Simulation summary

PET-OMat-S (machine-learned potential) gives AgCuGa2O4 [P-6m2, hexagonal] ((0001) biaxial strain, ε = -2.4%) a strain energy per atom of 11.97 meV/atom and a mean in-plane normal stress in the tension-positive convention of -7.061 GPa.

DFT (PBEsol) predicts that Mg3Sc2O6 [R3m] has a bulk modulus K of 140 GPa.

rVV10 predicts that PdTeSe [P2_1/c, monoclinic] (-0.8% uniaxial strain parallel to [010]) has a volume of 23.9 Å³/atom.

hybrid DFT (HSE06) predicts that Sr3CaO4 [Pm-3m] (+1% uniaxial strain along [001], other dimensions held) has a theoretical E_g^dir of 4.822 eV, a strain energy per atom of 0.724 meV/atom and a uniaxial stress (+ tensile, − compressive) of 1.729 GPa.

PET-OMat-S (machine-learned potential) predicts that Nb3VP4 [P3m1] (on the lattice of Hf3VP4) has a lowest zone-center optical phonon frequency (negative if imaginary) of 90.45 cm^-1.

HSEsol gives MoIr7 [Fm-3m, cubic] a bulk modulus K of 413 GPa.

DFT (PBEsol) gives IrPdO2 [R-3m] (remark: doubtful: two programs disagree under PBEsol) a volume of 12.4 Å³/atom.

vdW-DF-cx gives AgInTe2 [R3m] a formation energy of -0.07 eV/atom. Experiment gives AgInTe2 (I-42d) a formation enthalpy of -115 kJ/mol (at 298 K, by electromotive force measurements).

DFT (r2SCAN) predicts that Ba2CdIn [Immm, orthorhombic] has a theoretical electronic band gap of 0.00 eV.

DFT (LDA) gives Pt3VSe2Te6 [P3m1, trigonal] an average DOS within approximately ±0.4 eV of the Fermi level of 0.556 states/eV per atom and a maximum local spin moment of 0.000 μ_B.

hybrid DFT (HSE06) predicts that HfNiCuAl [F-43m, cubic] (remark: without LO-TO splitting) has an ω_max(Γ) of 268 cm^-1.

DFT (LDA) predicts that MgGeN2 [R-3m, rhombohedral] has a theoretical E_g^dir of 0.900 eV. Experiment gives MgGeN2 (Pna21) a band gap of 4.28 eV (film, optical transmittance).

hybrid DFT (HSE06) predicts that Zn3Al2S5Se [R3] (-1% biaxial strain in the (0001) plane) has a theoretical E_g^dir of 3.560 eV.

DFT (r2SCAN) gives Ag2TeI4 [I4/m, tetragonal] (remark: doubtful) an orientationally averaged effective hole mass (harmonic average) of 1.418 m0.

DFT (r2SCAN) gives InGa3SbAs3 [Amm2, orthorhombic] (remark: without LO-TO splitting) an ω_max(Γ) of 251 cm^-1.

DFT (PBEsol) gives Ta2NbCN2 [Pm, monoclinic] (+3% shear deformation between [100] and [010]) an average DOS within approximately ±0.2 eV of the Fermi level of 0.229 states/eV per atom, a strain energy per atom of 4.914 meV/atom and a tangential stress of 4.589 GPa.